Simulation summary

Y2Cu5Bi in Pmm2 | DFT-r2SCAN | cell volume per atom 19 Å³ per atom
orthorhombic LiMn2O4 in Imma | r2SCAN+U | cell volume per atom 10 Å³ per atom; vs experiment: LiMn2O4 (Fd-3m): volume 10.01 Å³/atom (diffraction)
tetragonal Ca5GeP2 in I4/mcm | DFT-r2SCAN | cell volume per atom 26 Å³ per atom
MnCoGa6 in Cmmm | DFT-r2SCAN | cell volume per atom 16 Å³ per atom
hexagonal TaAu2 in P6/mmm | DFT-r2SCAN | cell volume per atom 17 Å³ per atom
trigonal LaGaAl in P3m1 | DFT-r2SCAN | cell volume per atom 25 Å³ per atom
trigonal Y7B3 in P3 | DFT-r2SCAN | cell volume per atom 24 Å³ per atom
trigonal Sc2CHF in P3m1 | r2SCAN+D4 | cell volume per atom 11 Å³ per atom
orthorhombic FrFe2Cl7 in Aea2 | r2SCAN+U | cell volume per atom 32 Å³ per atom
trigonal Hg3Cd4Te6I2 in P3m1 | r2SCAN+rVV10 | cell volume per atom 36 Å³ per atom
rhombohedral AlNb3O6 in R3m | DFT-r2SCAN | cell volume per atom 12 Å³ per atom
delafossite CuRhO2 | r2SCAN+rVV10 | cell volume per atom 12 Å³ per atom; vs experiment: volume 11.71 Å³/atom (diffraction)
monoclinic LaAu3Zn5 in P2_1/m | DFT-r2SCAN | cell volume per atom 18 Å³ per atom
orthorhombic Al2NbO5 in Pnnm | DFT-r2SCAN | cell volume per atom 12 Å³ per atom
trigonal Pd2Au2MoTe5 in P312 | r2SCAN+rVV10 | cell volume per atom 24 Å³ per atom
monoclinic HfGeF8 in P2_1/c | r2SCAN+rVV10 | cell volume per atom 15 Å³ per atom
orthorhombic Ba3IrO5 in Immm | DFT-r2SCAN | cell volume per atom 17 Å³ per atom
hexagonal HfMnZn2 in P6_3mc | DFT-r2SCAN | cell volume per atom 16 Å³ per atom
tetragonal Ge2SiO6 in P4_2/mnm | DFT-r2SCAN | cell volume per atom 9 Å³ per atom
Pb2Sb2Te3 in R-3m | rev-vdW-DF2 | cell volume per atom 38 Å³ per atom
triclinic HfNb2O5 in P-1 | DFT-r2SCAN | cell volume per atom 13 Å³ per atom
monoclinic Y2ZrGeSe6 in C2/m | r2SCAN+rVV10 | cell volume per atom 26 Å³ per atom
In2SbTe2 in P-3m1 | r2SCAN+rVV10 | cell volume per atom 35 Å³ per atom
tetragonal Co3Al in P4/mmm | DFT-r2SCAN | cell volume per atom 11 Å³ per atom